DFT results

We ran DFT (r2SCAN) on BaLa$_{2}$O$_{7}$Sc$_{2}$ in P4$_{2}$/mnm and found that its gap slope with pressure is 16.6 meV/GPa, its calculated gap slope with log volume is -2.34 eV, its calculated least direct gap slope with log volume is -1.94 eV and its hydrostatic bulk modulus is 142 GPa.

When NiPt in Pmmn is calculated with DFT (r2SCAN), the magnetic moment is 0.64 μB per atom. When Ni0.5Pt0.5 (alloy, Fm-3m) is measured, the saturation moment per atom is 0.22 μB (average moment per atom).

We ran DFT (r2SCAN) on Hf$_{3}$O$_{8}$Zr in P1 and found that its hole mass (at 4° from the normal to the ab plane) is 1.2 m_e, its hole mass (at 4° from b) is 2.7 m_e and its hole mass (at 3° from the normal to the bc plane) is 7.2 m_e.

When AtHLi in C2/m is calculated with r2SCAN+rVV10, the calculated band gap is 4.55 eV.

When strontium gallate in P2$_{1}$ is calculated with hybrid DFT (HSE06), the calculated band gap is 4.81 eV. In the lab, SrGa2O4 (phase not stated) shows an optical gap of 4.7 eV (optical absorption).

When Y4SiCBi in Cmcm is calculated with DFT (r2SCAN), the quadrupole coupling size (Bi) is 222 MHz and the highest NQR line (Bi) is 36.9 MHz.

We ran r2SCAN+U on KV2(PO4)3 in Cc and found that its calculated least direct gap is 1.13 eV.

We ran r2SCAN+U on AgMn$_{7}$O$_{12}$ in Im$\bar{3}$ and found that its nearest neighbours (Mn–O) is 1.92 Å and its nearest neighbours (Ag–O) is 2.68 Å.